Simulation summary

Within PET-OMat-S (machine-learned potential), In2La6N [Fm-3m] is found to have a shear modulus (Hill average) of 19.38 GPa, a Young's modulus (Hill average) of 49.96 GPa, an elastic constant C11 of 58.70 GPa, an elastic constant C12 of 29.90 GPa, an elastic constant C44 of 23.64 GPa and a Poisson's ratio (Hill average) of 0.289.

A neutral Ga monovacancy (V_Ga) (site 3 of 6) in AsGa6InSb6 [P1] (periodic cell with 42 atoms) was studied in r²SCAN+D3(BJ) (remark: doubtful: the moment doesn't fit the electron count, so bands are partly filled on this k-mesh), where its calculated gap between filled and empty levels equals 0.000 eV.

Within PBEsol, Tl substituting for Ga in BaSr2Ga2Al3 [P63/mmc] (1 in 8) is found to have a substitution energy of 0.24 eV.

The (101) surface plane of Sc5Si3 [I4/mcm] (thickness t = 7.1 Å) was studied in MACE-MPA-0 (machine-learned potential), where its surface energy equals 1.26 J/m2.

Within HISS, a neutral Pt-on-Pd antisite defect (Pt_Pd) (site 2 of 2) in Pd3PtTe8 [C2/m] (periodic cell with 36 atoms) is found to have a density of states within about 0.4 eV of the Fermi level of 0.327 states/eV per atom.

Cl6Cu2InTl [R-3] was studied in DD-RSH-CAM, where its calculated widest gap near the Fermi level equals 4.808 eV and its calculated gap between filled and empty levels equals 4.808 eV.

Within N12, a neutral N vacancy (site 2 of 4) in InGaN2 [Cc] (32-atom cell, from the pure elements) (remark: doubtful: it includes the strain energy of another functional's geometry) is found to have a formation energy of 2.52 eV.

Sr2Sb2O7 (strontium pyroantimonate) [Imma] was studied in r2SCAN, where its lattice constant a equals 7.483 Å, its lattice constant b equals 10.40 Å and its lattice constant c equals 7.714 Å. In experiments on Sr2Sb2O7 (Imma), a = 7.456, b = 10.371, c = 7.686 Å (powder, on the paper's own axes).

The (11-20) surface of UBi2O6 [P-3m1] (3.9 Å film) was studied in MACE-MPA-0 (machine-learned potential), where its surface energy equals 0.23 J/m2.

Within HSE06, the (100) surface of Fe4Pt2Pd3 [C2/m] (12.0 Å film) is found to have a net magnetic moment of 1.69 μB/atom.

Within PBEsol, As6In8PSb [Fmm2] is found to have a calculated gap between filled and empty levels of 0.041 eV.

Within r2SCAN, the (010) surface plane of MoW2 [Cmcm] (thickness t = 13.3 Å) is found to have a work function of 4.73 eV.

Within HSE06, the (100) surface plane of SbZr2 [I4/mmm] (thickness t = 4.1 Å) (remark: doubtful: it includes the strain energy of another functional's geometry) is found to have a surface energy of 1.63 J/m2.

Within SevenNet-0 (machine-learned potential), a neutral Co vacancy (next to 4 Co and 4 Fe) in Fe3Co4 [R3m] (28-atom cell, Co-rich) is found to have a formation energy of 1.20 eV.

Within PBEsol, Sn substituting for Sb in zinc-blende GaSb [F-43m] (1 in 16) is found to have a calculated gap between filled and empty levels of 0.000 eV.

The (101) surface plane of Nb2Si [I4/mcm] (thickness t = 3.9 Å) was studied in PBEsol, where its work function equals 4.14 eV.